Simulation summary

phosphorus-doped ZnTe (10^18.8 cm⁻³) codoped with sulfur (10^17.5 cm⁻³) and grown at T = 1000 °C with anion share 0.1
functional: HSE (33% exact exchange) defect energies in mass action
log10 of the free hole concentration p in cm⁻³: 18.79
log₁₀ of the concentration of compensating charges in cm⁻³: 17.06
μ − μ_sat: -0.427 eV

ScWReO₈ [P3m1]
functional: r2SCAN, averaged at 300 K
average hole effective mass: 7.20 mₑ

BMe(C(F)F)Cl, 100 °C
functional: B3LYP-D3(BJ) energies with OrbMol vibrations in transition-state theory
log10 of the selectivity ratio in favor of oxide: -5.28

YTeBr [Pmmn]
functional: r2SCAN+D4
formation energy per atom: -1.88 eV/atom

LuBi₂O₄Cl [P4/mmm]
functional: r2SCAN meta-GGA
average volume per atom: 16.5 Å3/atom
measured: volume = 16.18 Å³/atom (diffraction)

Pb7CuI16 [C2/m]
functional: rev-vdW-DF2
formation energy per atom: -0.54 eV/atom

+2%-strained Cu(100) surface at 330 K under an incident Cu flux of 0.001 ML/s
functional: VASP (PBE)
terrace diffusion barrier E_d: 0.575 eV
step-edge descent barrier: 0.671 eV
log₁₀(N_isl/cm⁻²): 12.02
bare seed fraction at 1 ML: 21.3 %
atoms embedded in the seed layer by exchange: 0.0 %

Sr2Pt2In [C2/c], (11-1) surface
functional: r2SCAN meta-GGA
surface energy: 0.78 J/m2

GeSi alloy (Si fraction: 50%, dopant: Ga, doping level: 10^17.9/cm³, growth temperature: 750 °C)
functional: our DFT code (r2SCAN)
log10 of the free hole concentration p in cm⁻³: 17.81
acceptor ionization energy E_A: 0.0241 eV
μ − μ_sat: -0.883 eV

BaCu₂Ga [R3̄m], (0001) facet
functional: r2SCAN meta-GGA
electron work function: 1.99 eV

CaSc₃Ge₄ [Pmm2]
functional: r2SCAN meta-GGA
calculated density: 4.76 g/cm3
cohesive energy (E_coh): 4.51 eV/atom
N(E_F): 0.494 per eV per atom

Fe₃Pd₂CuSb₃ [Pm]
functional: r2SCAN meta-GGA
calculated density: 8.95 g/cm3
energy relative to competing phases: 232 meV atom⁻¹
cohesive energy (E_coh): 3.73 eV/atom
N(E_F): 0.40 per eV per atom

Ra₃CoScO₆ [Aea2]
functional: r2SCAN meta-GGA
formation energy per atom: -2.64 eV/atom

ErAuH [R3̄m]
functional: r2SCAN meta-GGA
formation energy per atom: -0.70 eV/atom

CsTh₃Sb₄ [R3̄m]
functional: GGA-PBE
average volume per atom: 37.4 Å3/atom

CsCuAu₂S₂ [P3̄1m]
functional: HSE06 hybrid DFT
calculated lowest direct bandgap: 2.96 eV

NaPF₆ [Fm3̄m]
functional: GW (G0W0@r2SCAN)
calculated band gap: 13.48 eV

ThZnAsN [P4/nmm]
functional: HSE06+D3
average volume per atom: 17.9 Å3/atom

WCoP [Pnma], (012) facet, nonmagnetic calculation
functional: r2SCAN meta-GGA
electron work function: 4.49 eV

Sr-åkermanite (Sr2MgSi2O7) [P-421m], ion: Cu, by: interstitial
functional: the learned potential PET-MAD (on structures that it relaxed and DFT didn't)
MLIP-predicted E_m(Cu_i): 1.18 eV
MLIP copper interstitial migration energy for three-dimensional diffusion: 1.22 eV

antiperovskite La₃PbC, (110) facet
functional: r2SCAN+rVV10
remark: perhaps lowered by a distortion
surface energy: 0.99 J/m2

SnSe, doped with 10^18.5 cm⁻³ K, grown at 360 °C with anion share 1
functional: VASP (PBEsol with hybrid band edges)
log10 of the free hole concentration p in cm⁻³: 18.61
log₁₀ of the concentration of compensating charges in cm⁻³: 12.25
log₁₀ of the solubility C_sol in cm⁻³: 18.74
μ − μ_sat: -0.0506 eV

Ga₂₁In₁₅N₃₆:C (10 nm thick)
functional: VASP (HSE06 on PBE+U geometries)
defect level above the VBM: 0.7872 eV
electron capture barrier: 0.285 eV
log10 of the Shockley–Read–Hall lifetime: -6.49 s
log₁₀ of the internal quantum efficiency at a current density of 10 A/cm²: 1.84 %

ZnSe, doped with 10^17.7 cm⁻³ Li, grown at 1000 °C with anion share 1
functional: our DFT code (r2SCAN)
log10 of the free hole concentration p in cm⁻³: 18.13
log₁₀ of the concentration of compensating charges in cm⁻³: 15.32
μ − μ_sat: -1.12 eV

MoS₂–WS₂ alloy (10% WS₂) doped with Ta to 10^20.6 cm⁻³, grown at 800 °C, anion share 0.7 and a hydrogen partial pressure of 10^−2 bar, with a post-growth anneal at 500 °C
functional: VASP (PBEsol with hybrid band edges)
remark: hydrogen from H2 or its compound with the anion, whichever gives it the lower chemical potential
log10 of the free hole concentration p in cm⁻³: 20.60
log₁₀ of the solubility C_sol in cm⁻³: 20.55
μ − μ_sat: 0.162 eV

LuOBr [P4/nmm]
functional: r2SCAN+rVV10
average volume per atom: 19.4 Å3/atom
measured: volume = 19.73 Å³/atom (293 K, diffraction)

cubic perovskite AgMgF₃
functional: TASK
calculated direct–fundamental bandgap difference (TASK): 0.55 eV

VNi2Pd4Pt3 [P2/m], (001) surface
functional: learned potential, on a structure that it relaxed and DFT didn't
H adsorption energy from a machine-learned potential (geometry optimized with that potential, not DFT): -0.47 eV
ML-potential ΔE_ads(OH) on the ML-relaxed, not DFT-relaxed, structure: 0.79 eV
E_ads(H) − E_ads(OH) (ML potential energies and geometry, not DFT-relaxed): -1.26 eV

SiC (polytype 4H, dopant Al, dopant concentration 10^20.1/cm³, growth temp. 2050 °C, anion share 1)
functional: VASP (PBEsol with hybrid band edges)
log10 of the free hole concentration p in cm⁻³: 17.69
log₁₀ of the concentration of compensating charges in cm⁻³: 17.73
μ − μ_sat: -0.0553 eV

NaLiBa2H6 [Fm-3m], start: r²SCAN
functional: GW (G0W0@r2SCAN)
calculated band gap: 4.17 eV

NiZrS₂ [P3m1]
functional: r2SCAN meta-GGA
Wulff-averaged surface energy: 0.63 J/m2
fractional area of the dominant set of symmetry-equivalent faces on the Wulff polyhedron: 50 %
flatness of the equilibrium crystal habit: 1.3
elongation of the equilibrium crystal shape: 1
sphericity of the equilibrium crystal shape: 0.87
formation energy ΔE_f for a 5 nm crystallite: -1.285 eV/atom

Ca₆TeO₆(O₂)₃ [R3̄]
functional: r2SCAN meta-GGA
net magnetic moment μ: 0.00 μB per atom